Simulation summary

* KNaMgSnSe₄ in #89: HSE06 hybrid DFT calculated bandgap 2.1 eV
* Li₅Al₃Se₆I₂ in #217: HSE06 hybrid DFT calculated bandgap 3.9 eV
* Zn₁₀Ti₁₉O₄₈ in #1: r²SCANh calculated bandgap 4.2 eV
* FeSi-type ruthenium monosilicide: r²SCANh calculated bandgap 0.7 eV; vs expt.: band gap = 0.26 eV (electrical transport)
* BaIr₂Al₂ in #129: r²SCAN+rVV10 calculated bandgap 0.0 eV
* Sr₂In₂S₃ in #199: r²SCAN+rVV10 calculated bandgap 0.2 eV
* La₆Cu₅Sb₈ in #82: DFT (PBEsol) calculated bandgap 0.0 eV
* TlCaReO5 in Cmcm: HSE06 hybrid DFT calculated bandgap 2.8 eV
* Ca₁₀Sb₂Te₇ in #119: HSE06 hybrid DFT calculated bandgap 1.2 eV
* Mg₃Zn₅Mo₈O₃₁(O₂) in #6: HSE06 hybrid DFT calculated bandgap 4.6 eV
* Cu15AuB16S32 in P-4: r²SCANh calculated bandgap 2.6 eV
* KNaCaO₂ in #164: HSE06 hybrid DFT calculated bandgap 0.3 eV
* Al₃BN₄ in #7: r2SCAN meta-GGA calculated bandgap 4.0 eV
* SrSi₄O₉ in #46: HSE06 hybrid DFT calculated bandgap 6.4 eV
* LiF in Pnma: HSE06 hybrid DFT calculated bandgap 9.7 eV; vs expt.: LiF (Fm-3m): band gap = 13.6 eV (direct, at zone centre)
* ScGaO3 in Pnma: HSEsol calculated bandgap 6.4 eV
* Ca₂TaSbO₇ in #74: HSE06 hybrid DFT calculated bandgap 3.0 eV
* Sr₂C₃ in #12: HSE06 hybrid DFT calculated bandgap 1.6 eV
* Ca₂₄PdSn₃O₃₂ in #221: r²SCANh calculated bandgap 3.7 eV
* KCu2PO4 in I4/mcm: HSE06 hybrid DFT calculated bandgap 3.6 eV
* Mg₅Mn₂O₈ in #71: HSE06 hybrid DFT calculated bandgap 2.4 eV
* ZrMo2C3 in P63/mmc: DFT-LDA calculated bandgap 0.0 eV
* In8Al8Se7S9 in P-1: HSE06 hybrid DFT calculated bandgap 2.2 eV
* PbNiO3 in R3c: HSE06 hybrid DFT calculated bandgap 1.2 eV